{"formula": "Sc4Se3S", "sg": "Cmmm", "xc": "r²SCAN", "mass density [g cm⁻³]": 4.72, "energy relative to competing phases [meV atom⁻¹]": 36, "cohesive energy [eV per atom]": 5.22, "DOS at the Fermi level [per eV per atom]": 0.50}
{"formula": "Ge4AsTe5", "sg": "Immm", "xc": "r²SCAN+rVV10", "elongation of the crystal's equilibrium form": 1.04, "equilibrium morphology flatness": 1.086, "fractional area of the dominant set of symmetry-equivalent faces on the Wulff polyhedron [%]": 41, "average surface energy of the equilibrium crystal shape [J m⁻²]": 0.34, "ΔEf (5 nm particle) [eV per atom]": 0.098, "Wulff shape sphericity Ψ": 0.95}
{"formula": "Mg5CdO6", "sg": "C2/m", "xc": "r²SCAN", "ΔHf [eV per atom]": -2.65}
{"formula": "ferroelectric orthorhombic zirconium(IV) oxide", "xc": "r²SCAN", "energy gain on self-trapping of an excess electron [eV]": 0.28, "self-trapped electron level depth [eV]": 0.97}
{"formula": "Zn3MnFe8O16", "sg": "P-4m2", "xc": "r²SCAN+U", "computed bandgap energy [eV]": 1.69}
{"formula": "Ni16Sn15AsO48", "sg": "R3", "xc": "r²SCAN+U", "shear modulus [GPa]": 81, "Young's modulus (Y) [GPa]": 212}
{"formula": "WPd7(311) surface", "sg": "Fm-3m", "xc": "r²SCAN", "surface energy γ [J m⁻²]": 1.81}
{"formula": "HfBi(001) surface", "sg": "P4/nmm", "xc": "r²SCAN+D4", "work function φ [eV]": 4.48}
{"formula": "nickel(II) stannate", "sg": "R-3", "xc": "HSE06, of the electrons alone, at long wavelengths", "refraction index": 2.042, "optical birefringence": 0.033}
{"formula": "Ba4IrO6(11-20) surface", "sg": "R-3c", "xc": "r²SCAN+rVV10", "VBM depth below vacuum [eV]": 2.07}
{"formula": "La2MnTiO6", "sg": "P21/c", "case": "start: r²SCAN", "xc": "spin-polarised G0W0 from r²SCAN", "energy of the lowest unoccupied d state above the CBM (G0W0 from r2SCAN) [eV]": 0.00}
{"formula": "dolomite-type BaSn(BO3)2", "xc": "HSE", "smallest vertical energy difference, up to 5 eV, between the electron band and the next band near the conduction band edge in HSE06 [eV]": 2.14}
{"formula": "Hf3Tl(101) surface", "sg": "I4/mmm", "xc": "r²SCAN", "surface energy γ [J m⁻²]": 1.88}
{"formula": "NaNi2S2", "sg": "P-3m1", "xc": "r²SCAN", "ΔHf [eV per atom]": -0.67}
{"formula": "Tc2Co3Ga", "sg": "Cmmm", "xc": "r²SCAN", "mean atomic volume [Å³/atom]": 12.7}
{"formula": "NaScP2S6", "sg": "P-31c", "xc": "HSE", "computed bandgap energy [eV]": 3.61}
{"formula": "cubic titanium disulphide", "xc": "r²SCAN", "mean atomic volume [Å³/atom]": 19.7, "experiment": "TiS2 (C2/m): volume 39.12 Å³/atom (diffraction)"}
{"formula": "TaMo5", "sg": "C2/m", "xc": "r²SCAN", "ΔHf [eV per atom]": -0.09}
{"formula": "Pb2HgO2(SO4)", "sg": "P-1", "xc": "r²SCAN", "mean atomic volume [Å³/atom]": 16.7}
{"formula": "manganese(III) oxychloride", "sg": "P2_1/m", "xc": "r²SCAN+rVV10", "shear modulus [GPa]": 24, "Young's modulus (Y) [GPa]": 60}
{"formula": "Ba3In2(PO4)4", "sg": "P21/c", "case": "neutral O vacancy, O-rich", "xc": "HSE", "formation enthalpy [eV]": 4.57}
{"formula": "MgRuO4", "sg": "I41md", "xc": "r²SCAN", "bulk elastic modulus [GPa]": 168}
{"formula": "NiCu4Al5(201) surface", "sg": "C2/m", "case": "no spin", "xc": "r²SCAN", "work function φ [eV]": 4.29}
{"formula": "CrTiTaO6", "sg": "P4_2nm", "xc": "r²SCAN+U", "ΔHf [eV per atom]": -3.02}
{"formula": "AgIrS2", "sg": "P21/m", "case": "(100) surface", "xc": "r²SCAN", "surface energy γ [J m⁻²]": 0.72}
{"formula": "YTaGe", "sg": "P4/nmm", "xc": "GGA-PBEsol", "ΔHf [eV per atom]": -0.66}
{"formula": "La2IrGa", "sg": "Amm2", "xc": "r²SCAN+rVV10", "bulk elastic modulus [GPa]": 72}
{"formula": "Dy5InAl2", "sg": "I4/mcm", "xc": "r²SCAN", "mass density [g cm⁻³]": 7.43, "energy relative to competing phases [meV atom⁻¹]": 5, "DOS at the Fermi level [per eV per atom]": 0.78}
{"formula": "Cs2TeSe2", "sg": "Cmc2_1", "xc": "r²SCAN+rVV10", "mass density [g cm⁻³]": 4.76, "energy relative to competing phases [meV atom⁻¹]": -58, "cohesive energy [eV per atom]": 2.93}
{"formula": "AgZn2GaS4", "sg": "I-42m", "xc": "G0W0 from r²SCAN (with r²SCAN's spin-orbit coupling added)", "computed lowest direct energy gap at the G0W0 level including spin–orbit interaction [eV]": 2.92, "computed Eg,dir − Eg (G0W0+SOC) [eV]": 0.00}
{"formula": "SrIn", "sg": "Fdd2", "case": "(010) surface", "xc": "r²SCAN", "molecular H2O adsorption energy (DFT, r2SCAN) [eV]": -0.86}
{"formula": "w-aluminium nitride", "xc": "r²SCAN+rVV10", "remark": "no self-trapped carrier was found", "self-trapping energy of the hole polaron [eV]": 0.00}